{"compound": "HfTi5C2N2", "space_group": "C2", "method": "MACE-MPA-0 (machine-learned potential)", "E_f [eV atom⁻¹]": -1.1}
{"compound": "cubic Cr3GaO", "space_group": "Pm-3m", "method": "vdW-DF-cx", "electronic density of states near the Fermi level (within about 0.2 eV) [states/eV per atom]": 0.934}
{"compound": "Ga2AlSb3", "space_group": "Imm2", "system": "+3.6% biaxial strain in the (001) plane", "method": "PBE", "longest Ga–X distance (X = first-shell neighbor) [Å]": 2.732, "perpendicular strain ε_⊥ along the (001) normal [%]": -3.210}
{"compound": "rhombohedral TeZn", "space_group": "R3m", "method": "LDA", "remark": "doubtful: it includes the strain energy of another functional's geometry", "energy relative to wurtzite [meV per atom]": -4.29}
{"compound": "rhombohedral HfO6SiZn2", "space_group": "R3", "method": "PBE", "remark": "doubtful: it includes the strain energy of another functional's geometry", "E_f [eV atom⁻¹]": -2.3}
{"compound": "tetragonal As2Ni4V", "space_group": "P42/mnm", "method": "PBE", "lattice parameter along the a axis [Å]": 6.991, "lattice parameter c [Å]": 3.698}
{"compound": "orthorhombic SiSe2", "space_group": "Ibam", "system": "+1% biaxial strain in the (100) plane", "method": "LDA", "hole effective mass (harmonic mean over directions) [m0]": 1.111, "strain energy E_s [meV per atom]": 1.046, "average in-plane normal stress (+ tensile, − compressive) [GPa]": 0.629}
{"compound": "wurtzite AsGa", "space_group": "P63mc", "method": "GFN1-xTB (tight binding)", "compression modulus [GPa]": 56, "experiment": "AsGa (F-43m): bulk modulus 76 GPa (polycrystal, 298 K)"}
{"compound": "tetragonal LaLiOS", "space_group": "P4/nmm", "method": "PBE", "calculated lowest direct bandgap [eV]": 3.173}
{"compound": "alpha-SnSe", "space_group": "Pnma", "system": "-1.6% biaxial strain in the (100) plane", "method": "rev-vdW-DF2", "longest Sn–X distance (X = first-shell neighbor) [Å]": 2.818, "perpendicular strain ε_⊥ along the (100) normal [%]": 0.705}
{"compound": "Al5P4As", "space_group": "I-4m2", "method": "PBE", "remark": "doubtful", "average electron effective mass [m0]": 0.35}
{"compound": "trigonal C4Hf3Si2W3", "space_group": "P3m1", "method": "PBEsol", "crystallographic density D_x [g/cm3]": 12.77, "mean nearest-neighbor separation [Å]": 2.270, "lattice parameter along the a axis [Å]": 3.160, "lattice parameter c [Å]": 17.91, "mean distance between the silicon site and the 12 closest atoms [Å]": 2.941}
{"compound": "monoclinic S3Se3Te2V4", "space_group": "Pm", "method": "LDA", "net magnetization [Bohr magnetons per atom]": 0.2}
{"compound": "trigonal B3GaN2P2", "space_group": "P3m1", "method": "rev-vdW-DF2", "hole effective mass (harmonic mean over directions) [m0]": 1.112}
{"compound": "trigonal S3Se4TeW4", "space_group": "P3m1", "system": "external pressure of 1.5 GPa", "method": "GFN1-xTB (tight binding)", "volume [A^3/atom]": 18}
{"compound": "In2SSeTe", "system": "isolated sheet", "method": "PBEsol", "electronic density of states near the Fermi level (within about 0.2 eV) [states/eV per atom]": 0.236}
{"compound": "orthorhombic Al3Pd5", "space_group": "Pbam", "method": "r2SCAN", "electronic density of states near the Fermi level (within about 0.4 eV) [states/eV per atom]": 0.298}
{"compound": "tetragonal C2NbTi", "space_group": "P4/mmm", "method": "PBEsol", "elastic-constant Debye temperature T_D [K]": 859.4}
{"compound": "matlockite-type ClFSr", "space_group": "P4/nmm", "system": "ε_biax = +2.4% in the (001) plane", "method": "PBEsol", "average electron effective mass [m0]": 0.55}
{"compound": "orthorhombic MgO3V", "space_group": "Cmcm", "method": "MACE-MPA-0 (machine-learned potential)", "VRH shear modulus G [GPa]": 33.30, "VRH Young's modulus [GPa]": 90.09, "Poisson's ratio ν_H in the Hill approximation": 0.352, "polycrystalline longitudinal sound velocity [km/s]": 7.222, "v_t (polycrystal) [km/s]": 3.447, "elastic-constant Debye temperature T_D [K]": 472.2}
{"compound": "orthorhombic As2Ga2P3Sb3", "space_group": "Imm2", "method": "PET-MAD-S 1.6 (machine-learned potential)", "VRH shear modulus G [GPa]": 18.36, "VRH Young's modulus [GPa]": 45.75}
{"compound": "CrMoN2", "space_group": "P3m1", "method": "PW91", "remark": "doubtful", "electronic density of states near the Fermi level (within about 0.2 eV) [states/eV per atom]": 0.569}
{"compound": "tetragonal FeRuV2", "space_group": "P4/mmm", "system": "ε_biax = +1.6% in the (100) plane", "method": "LAK", "remark": "doubtful", "net magnetization [Bohr magnetons per atom]": 0.2}
{"compound": "rock-salt GeS", "method": "r2SCAN", "volume [A^3/atom]": 20, "experiment": "GeS (Pnma): volume 20.48 Å³/atom (diffraction)"}